First-principles data

At the GGA-PBEsol level, CuAl7 (C2/m) shows a density of states within about 0.2 eV of the Fermi energy of 0.376 states/eV per atom.

At the PBE+D3(BJ) level, VBiSe$_{4}$ (P$\bar{6}$m2, #187) ((0001) in-plane biaxial strain of +1.5%) shows a density of states within about 0.2 eV of the Fermi energy of 0.555 states/eV per atom, a spin polarisation of the electronic states near the Fermi level of 4.92 %, a maximum local spin moment of 1.017 μB, an E$_{strain}$ of 2.755 meV/atom and an average in-plane stress (σ$_{xx}$ + σ$_{yy}$)/2 (tensile > 0) of 1.192 GPa.

According to GGA-PBEsol, fcc nickel (uniaxial strain ∥ [110]: -2.25%, transverse dimensions constant) has a density of states within about 0.2 eV of the Fermi energy of 1.581 states/eV per atom, a Fermi velocity averaged over the Fermi surface of 2.980 10⁵ m/s, a spin polarisation of the electronic states near the Fermi level of -78.92 %, a maximum local spin moment of 0.685 μB, an E$_{strain}$ of 7.237 meV/atom and a uniaxial stress (tension positive) of -10.19 GPa. Experimentally, unstrained Ni (Fm-3m) has an ordered moment of 0.62 μB (for Ni, neutron scattering).

According to r2SCAN meta-GGA, ordered Hg$_{0.5}$Zn$_{0.5}$Te (R$\bar{3}$m, #166) (fixed CdZnTe$_{2}$ cell) has a density of states within about 0.2 eV of the Fermi energy of 0.557 states/eV per atom and a Fermi velocity averaged over the Fermi surface of 6.042 10⁵ m/s.

According to r2SCAN+D3(BJ), PbSiGe$_{2}$ (P3m1, #156) (-3% (11$\bar{2}$0) biaxial strain, out-of-plane dimension fixed) has a density of states within about 0.2 eV of the Fermi energy of 0.149 states/eV per atom.

At the DFT-LDA level, V$_{3}$HfSi$_{4}$ (Pm, #6) shows a density of states within about 0.2 eV of the Fermi energy of 0.727 states/eV per atom.

According to r2SCAN meta-GGA, ZrHfCN (P3m1, #156) (uniaxial strain ∥ [1$\bar{1}$00]: +2.4%, transverse dimensions constant) has a density of states within about 0.2 eV of the Fermi energy of 0.297 states/eV per atom, a Fermi velocity averaged over the Fermi surface of 5.382 10⁵ m/s, an E$_{strain}$ of 10.08 meV/atom and a uniaxial stress (tension positive) of 10.89 GPa.

According to GGA-PBEsol, dhcp Al (P63/mmc) (+3% biaxial strain in the (0001) plane, other dimensions held) has a density of states within about 0.2 eV of the Fermi energy of 0.434 states/eV per atom, a Fermi velocity averaged over the Fermi surface of 12.78 10⁵ m/s, an E$_{strain}$ of 16.76 meV/atom and an average in-plane stress (σ$_{xx}$ + σ$_{yy}$)/2 (tensile > 0) of 4.915 GPa.

According to rev-vdW-DF2, ordered Ge$_{0.5}$Si$_{1.5}$C$_{3}$ (R3m, #160) (at a pressure of 2 GPa) (remark: doubtful) has a density of states within about 0.2 eV of the Fermi energy of 0.176 states/eV per atom.

At the GGA-PBEsol level, L10-ordered GaMn (+1.5% (001) biaxial strain, out-of-plane dimension fixed) shows a density of states within about 0.2 eV of the Fermi energy of 0.475 states/eV per atom, a Fermi velocity averaged over the Fermi surface of 5.126 10⁵ m/s, a spin polarisation of the electronic states near the Fermi level of -29.33 %, a maximum local spin moment of 2.412 μB and an average in-plane stress (σ$_{xx}$ + σ$_{yy}$)/2 (tensile > 0) of 5.203 GPa.

According to DFT-LDA, NiGe (Pm-3m) has a density of states within about 0.2 eV of the Fermi energy of 0.457 states/eV per atom and a Fermi velocity averaged over the Fermi surface of 6.904 10⁵ m/s.

According to r2SCAN meta-GGA, PtVSi (F$\bar{4}$3m, #216) (fixed TaPtSi cell) has a density of states within about 0.2 eV of the Fermi energy of 0.687 states/eV per atom, a Fermi velocity averaged over the Fermi surface of 1.757 10⁵ m/s, a spin polarisation of the electronic states near the Fermi level of 99.98 % and a maximum local spin moment of 1.160 μB.